Calculated properties

Within LDA+SOC, tetragonal BaCu$_{2}$As$_{2}$ (space group I4/mmm, no. 139) (at 20 GPa) is found to have an electronic DOS in a window of about ±0.2 eV centered on the Fermi energy of 0.273 states/eV per atom.

monoclinic HgGaS$_{2}$Cl (space group P2/m, no. 10) was studied in DFT-PBE (remark: doubtful), where its unit-cell parameter a equals 4.935 Å, its c-axis lattice parameter equals 7.387 Å and its lattice parameter β (conventional cell) equals 104.9 degrees.

klockmannite CuSe (space group P63/mmc) (+3% biaxial strain in the (0001) plane, other dimensions held) was studied in MACE-MPA-0 (machine-learned potential), where its E(ε) − E(0) equals 18.61 meV/atom and its average in-plane stress (tensile positive) equals 4.475 GPa.

rhombohedral LaLuAl$_{2}$O$_{6}$ (space group R32, no. 155) (-1.2% biaxial strain in the (0001) plane) was studied in PET-MAD-S 1.6 (machine-learned potential), where its mean atomic volume equals 10.2 A^3/atom.

Within DFT (LDA), Ge4N4OS (space group Cm) (-3% biaxial strain in the (001) plane, other dimensions held) is found to have an average distance from each atom to its closest neighbor of 1.828 Å, a shortest bond length from N to its first coordination sphere of 1.809 Å and a longest N bond length in the first coordination shell of 1.850 Å.

orthorhombic Al$_{4}$P$_{3}$As (space group Amm2, no. 38) was studied in PET-OMat-S (machine-learned potential) (remark: without LO-TO splitting), where its maximum zone-center phonon frequency (no LO-TO splitting) equals 418 cm⁻¹.

tetragonal CoNiSi$_{4}$ (space group P4/mmm, no. 123) was studied in GFN1-xTB (tight binding) (remark: without LO-TO splitting), where its maximum zone-center phonon frequency (no LO-TO splitting) equals 353 cm⁻¹.

monoclinic CoFe$_{3}$B$_{4}$ (space group Pm, no. 6) (-3.6% biaxial strain in the (010) plane) was studied in DFT-PBEsol, where its magnetization M equals 0.37 Bohr magnetons per atom.

Within PET-OMat-S (machine-learned potential), rhombohedral NiCu$_{4}$ (space group R$\bar{3}$m, no. 166) is found to have a bulk modulus B$_{0}$ of 155 GPa.

Within DFT-PBE, hexagonal In$_{2}$GaAlO$_{6}$ (space group P$\bar{6}$m2, no. 187) (-3% biaxial strain in the (0001) plane) is found to have a static dielectric constant κ of 11.8.

Within HSE06@PBE, rhombohedral Al$_{5}$BN$_{6}$ (space group R3, no. 146) (-1.2% uniaxial strain along [0001]) is found to have a calculated direct gap E$_{g}$,dir of 5.785 eV.

orthorhombic LiAg$_{2}$VO$_{4}$ (space group Pmn2$_{1}$, no. 31) was studied in PBE+U, where its largest local magnetic moment (spin contribution) equals 0.000 Bohr magnetons.

cubic perovskite CaFeO3 (space group Pm-3m) was studied in DFT-PBE, where its mean atomic volume equals 10.8 A^3/atom.

Within DFT-PBEsol, chalcopyrite CuGaTe2 (space group I-42d) is found to have a directionally averaged hole effective mass (harmonic mean) of 0.092 m0 and a melting point of 843.6 K. In experiments on it, the melting point is 870 °C, or 1143 K (chalcopyrite). In experiments on CuGaTe2 (I-42d), the hole mass is 0.65 m_e (powder, doped, 300 K, density-of-states mass from measured Seebeck and Hall data).

Within MACE-MPA-0 (machine-learned potential), Ta2S5 (space group Pmm2) is found to have a lowest zone-centre optic mode frequency (negative when imaginary) of -79.84 cm⁻¹.

Within DFT-PBE, orthorhombic GdNi (space group Cmcm, no. 63) (-3.6% uniaxial strain along [001]) is found to have a magnetization M of 3.62 Bohr magnetons per atom. Experiment gives unstrained GdNi (Cmcm) a saturation moment per atom of 3.7 μB (bulk magnetization).

tetragonal BaCuNiP$_{2}$ (space group I$\bar{4}$m2, no. 119) was studied in MACE-MPA-0 (machine-learned potential), where its VRH shear modulus G equals 35.79 GPa, its polycrystalline Young's modulus (Hill) equals 92.03 GPa, its c$_{11}$ equals 148.5 GPa, its c$_{12}$ equals 22.60 GPa, its c$_{13}$ equals 53.03 GPa and its c$_{33}$ equals 94.24 GPa.

A free-standing 2D crystal of Hg$_{2}$Ga$_{2}$SSe$_{3}$ (on the lattice of In2Ga2SSe3) was studied in DFT-r2SCAN, where its electronic DOS in a window of about ±0.2 eV centered on the Fermi energy equals 0.567 states/eV per atom.

tetragonal LaNi$_{2}$Ge$_{2}$ (space group I4/mmm, no. 139) (+1% uniaxial strain along [001], other dimensions held) was studied in DFT-PBEsol, where its lowest zone-centre optic mode frequency (negative when imaginary) equals 27.46 cm⁻¹.

trigonal SnPt$_{2}$Te$_{6}$ (space group P$\bar{3}$m1, no. 164) was studied in LAK, where its electronic DOS in a window of about ±0.2 eV centered on the Fermi energy equals 0.418 states/eV per atom.

AlB2-type TiB2 (space group P6/mmm) (+2.25% shear strain between [0001] and [1-100]) was studied in SevenNet-0 (machine-learned potential), where its lowest zone-centre optic mode frequency (negative when imaginary) equals 345.0 cm⁻¹.

Within DFT-PBEsol, ScAlO3 (space group R3m) (+2% uniaxial strain along [11-20]) is found to have a mean atomic volume of 10.4 A^3/atom. Experiment gives unstrained ScAlO3 (Pnma) a volume of 9.30 Å³/atom (283 K, diffraction).

Within MACE-MPA-0 (machine-learned potential), tetragonal KLaV$_{2}$O$_{6}$ (space group P4/mmm, no. 123) is found to have a mean atomic volume of 12.0 A^3/atom.

hexagonal Co$_{4}$C$_{2}$AsCl (space group P$\bar{6}$m2, no. 187) (at 2 GPa) was studied in DFT-r2SCAN, where its unit-cell parameter a equals 3.002 Å, its c-axis lattice parameter equals 10.93 Å, its volumetric mass density equals 7.205 g/cm3, its average distance from each atom to its closest neighbor equals 2.086 Å, its shortest bond length from C to its first coordination sphere equals 1.906 Å and its longest C bond length in the first coordination shell equals 2.009 Å.